Simulation summary

[MACE-MPA-0 (machine-learned potential)] monoclinic LiCoF4 (space group P21/c), uniaxial [100] strain of -1% (remark: not the ground state): V/N = 11.6 A^3/atom [experiment: unstrained LiCoF4 (P21/c): volume 10.65 Å³/atom (diffraction)]
[PBE] sapphire (aluminum(III) oxide), ε_biax = -1.2% in the (0001) plane: conduction-band effective mass = 0.38 m_0
[PBE] tetragonal Pb2AlTaO6 (space group P4/mmm) (remark: doubtful): conduction-band effective mass = 0.43 m_0
[r2SCAN] monoclinic ordered Sn0.1Si0.4Ge0.5 (space group Cm) (remark: doubtful: it includes the strain energy of another functional's geometry): heat of formation = 0.05 eV per atom
[PBE] GeBiSbTe4, two-dimensional crystal, ε_yy = +4%, other strain components zero, y in-plane and ⊥ shortest lattice vector: ionization potential = 5.08 eV
[PBEsol] rhombohedral Zn3HgSeTe3 (space group R3m): heat of formation = -0.33 eV per atom
[PET-MAD-S 1.6+D3(BJ) (machine-learned potential)] orthorhombic ordered AlP0.4As0.6 (space group Imm2): VRH shear modulus G = 43.25 GPa, Young's modulus E in the Hill approximation = 108.6 GPa, Poisson's ratio (Hill) = 0.255, Vickers hardness (empirical model) = 6.531 GPa, v_L (polycrystal) = 6.375 km s⁻¹, transverse elastic wave velocity in the polycrystal = 3.655 km s⁻¹
[PET-OMat-S (machine-learned potential)] hexagonal indium(II) selenide (space group P63/mmc): heat of formation = -0.40 eV per atom [experiment: InSe (phase not stated): formation enthalpy -28 kcal/mol (298 K)]